DFT results

Ge2SiN4 (space group P21/m), +3% biaxial strain in the (001) plane
functional: MACE-MPA-0 (machine-learned potential)
V/N: 12 Å³/atom

Sr2ZrSnO6 (space group C2/m)
functional: DFT (PBEsol)
V/N: 14 Å³/atom

RuNiCu2Al4 (space group Pmmm)
functional: DFT (PBEsol)
V/N: 13 Å³/atom

Li2ZnGeO4 (space group C2/m)
functional: DFT (PBEsol)
V/N: 9 Å³/atom

Al4TeSeS2 (space group P3m1), P = 1.5 GPa
functional: r²SCAN+D3(BJ)
V/N: 24 Å³/atom

WRu2Al (space group Fm-3m)
functional: BLYP
V/N: 15 Å³/atom

lead telluride (space group Pm-3m)
functional: DFT (PBEsol)
V/N: 30 Å³/atom
measured: PbTe (Fm-3m): volume = 29.18 Å³/atom (diffraction)

Sc3Ga2Al3N8 (space group P3m1)
functional: PET-MAD-S 1.6 (machine-learned potential)
V/N: 12 Å³/atom

Ni9Al2Ge (space group P4/mmm), ε_biax = +1.5% in the (100) plane
functional: SevenNet-l3i5 (machine-learned potential)
V/N: 11 Å³/atom

Ti3N2O3 (space group Cm)
functional: DFT (r2SCAN)
V/N: 11 Å³/atom

scheelite-type thorium germanate, ε_biax = -1.5% in the (001) plane
functional: DFT (PBEsol)
V/N: 12 Å³/atom
measured: unstrained ThGeO4 (I41/amd): volume = 14.24 Å³/atom (diffraction)

LiBaH3 (space group Pm-3m)
functional: SevenNet-0 (machine-learned potential)
V/N: 13 Å³/atom

Zr2Br3Cl5 (space group P1), ε_biax = -1% in the (001) plane
functional: DFT-LDA
V/N: 27 Å³/atom

Sr2InNbO6 (space group P4/mmm)
functional: DFT (r2SCAN)
V/N: 14 Å³/atom
measured: Sr2InNbO6 (P21/c): volume = 13.36 Å³/atom (diffraction)

Zn4S3O (space group P-43m)
functional: SevenNet-l3i5 (machine-learned potential)
V/N: 18 Å³/atom

fluorite-type SiO2 (space group Fm-3m)
functional: DFT (PBE)
V/N: 8 Å³/atom
measured: SiO2 (P3221): volume = 12.56 Å³/atom (diffraction)

CoFeN2 (space group P-4m2), ε_biax = +0.8% in the (001) plane
functional: PET-OMat-S (machine-learned potential)
V/N: 10 Å³/atom

Pt2Se3Te (space group P3m1)
functional: rev-vdW-DF2
V/N: 22 Å³/atom

MgZnO2 (space group R-3m)
functional: CHGNet 0.3.0 (machine-learned potential)
V/N: 10 Å³/atom

CaZn2P2 (space group P-3m1), -1.5% biaxial strain in the (11-20) plane
functional: PET-OMAD-S+D3(BJ) (machine-learned potential)
V/N: 17 Å³/atom
measured: unstrained CaZn2P2 (P-3m1): volume = 19.31 Å³/atom (diffraction)

Pb2SnSSe2 (space group Immm), -1.5% uniaxial strain along [100]
functional: DFT (PBE)
V/N: 29 Å³/atom

WZ indium phosphide, +0.8% [1-100] uniaxial strain
functional: SevenNet-l3i5 (machine-learned potential)
V/N: 27 Å³/atom
measured: unstrained InP (F-43m): volume = 25.27 Å³/atom (diffraction)

Bi4S3Te3 (space group Immm)
functional: MACE-MPA-0 (machine-learned potential)
V/N: 30 Å³/atom

GaAlBN3 (space group P3m1), at 12 GPa
functional: PET-MAD-S 1.6 (machine-learned potential)
V/N: 9 Å³/atom

Cd2HfGeO6 (space group R3)
functional: DFT-LDA
V/N: 12 Å³/atom

B1 indium nitride
functional: DFT (PBEsol)
V/N: 12 Å³/atom
measured: InN (P63mc): volume = 15.39 Å³/atom (diffraction)

Al2CoCu (space group P4/mmm), +2.4% uniaxial strain along [110]
functional: DFT-LDA
V/N: 12 Å³/atom

K2Zn3N2Te (space group P6/mmm), P = 1 GPa
functional: BLYP
V/N: 26 Å³/atom

Sn2SeTe (space group R-3m)
functional: revPBE
V/N: 31 Å³/atom

In2Ga3AlAs6 (space group Cm), ε_biax = +1% in the (001) plane
functional: DFT (PBEsol)
V/N: 25 Å³/atom

BaCaNb2O6 (space group P4/mmm)
functional: SevenNet-l3i5 (machine-learned potential)
V/N: 14 Å³/atom

BaSrSnTiO6 (space group Pmmm)
functional: DFT (r2SCAN)
V/N: 13 Å³/atom